Calculated properties

formula	space group	case	functional	remark	energy of formation [eV/atom]	measured
trigonal InAl2As2P	P3m1, No. 156	-	PBEsol	-	-0.36	-
cubic Zr2AuSe4	Fd-3m, No. 227	-	MACE-MPA-0 (machine-learned potential)	-	-1.04	-
TaMoAs2I2	Cm	-	PBE+D3(BJ)	-	-0.18	-
trigonal TiMo2WFe8	P3m1, No. 156	-	r²SCAN	doubtful: it includes the strain energy of another functional's geometry	0.37	-
monoclinic lanthanum yttrium oxide	C2/m, No. 12	-	optB88-vdW	-	-3.84	-
rhombohedral HfNbCN	R3m, No. 160	-	rev-vdW-DF2	doubtful: it includes the strain energy of another functional's geometry	-1.34	-
monoclinic TaNb5CN2	Cm, No. 8	-	r²SCAN	-	-0.94	-
tetragonal SnCuO2	P4mm, No. 99	2D form, 1-layer slab	r2SCAN+D3(BJ)	-	-0.83	-
LiZnNbO4	P4122	-	PBEsol	-	-2.33	-
monoclinic Ni3Sn3Bi	Cm, No. 8	-	r²SCAN	-	-0.10	-
monoclinic yttrium tantalate	P2_1, No. 4	-	SevenNet-0 (machine-learned potential)	-	-3.21	YTaO4 (M' monoclinic, P2/c): formation enthalpy = -2067 kJ/mol (powder, 298 K, oxide melt solution calorimetry with literature oxide enthalpies)
GeSiO4	Cmmm	-	PBE	-	-2.06	-
monoclinic In2Ga3AlSb5As	Cm, No. 8	-	PBEsol	-	-0.10	-
triclinic SbI3Cl2F6	P-1, No. 2	-	LDA	doubtful: it includes the strain energy of another functional's geometry	-1.54	-
D03 TaW3	-	-	PBEsol	-	-0.09	-
tetragonal Cd2ZnTe3	I-4m2, No. 119	-	PET-MAD-S 1.6 (machine-learned potential)	-	-0.58	-
B2 CoFe	Pm-3m	-	PBE	-	-0.07	-
trigonal Al2PSb	P3m1, No. 156	-	PBEsol	-	-0.27	-
orthorhombic CdMg3SeTe2S	Pmm2, No. 25	-	LDA	-	-0.92	-
cubic Ga4SbAs3	P-43m, No. 215	-	r²SCAN	doubtful: it includes the strain energy of another functional's geometry	-0.37	-
YScGa4N6	Cm	-	SevenNet-l3i5 (machine-learned potential)	-	-0.84	-
rhombohedral GaInO3	R-3, No. 148	-	RPBE	doubtful: it includes the strain energy of another functional's geometry	-1.48	-
monoclinic InGaAl2O6	Cm, No. 8	-	MACE-MPA-0 (machine-learned potential)	-	-2.47	-
Ge2Sb2Te5	Cm	-	revTPSS	doubtful: it includes the strain energy of another functional's geometry	-0.08	Ge2Sb2Te5 (layered tetradymite-like, P-3m1): formation enthalpy = -96.16 kJ/mol (298 K, silver-saturated, extrapolated from 455-505 K, EMF of galvanic cells)
Cd3HgCl5Br3	Cm	-	PBE+D3(BJ)	-	-1.01	-
Hf5ZrCN5	Cm	-	PET-MAD-S 1.6 (machine-learned potential)	-	-1.83	-
monoclinic indium niobate	-	-	PBEsol	-	-2.35	-
monoclinic Al2In2GaAs2Sb3	Pm, No. 6	-	r²SCAN	-	-0.31	-
cubic K2AgGaF6	Fm-3m, No. 225	-	WC	-	-2.38	-
Cu2GaBSe4	I-4	-	PBEsol	-	-0.28	-
monoclinic MgCd4O5	Cm, No. 8	-	PBEsol	-	-1.32	-
TiTaW2	P-3m1	-	SevenNet-0 (machine-learned potential)	-	-0.23	-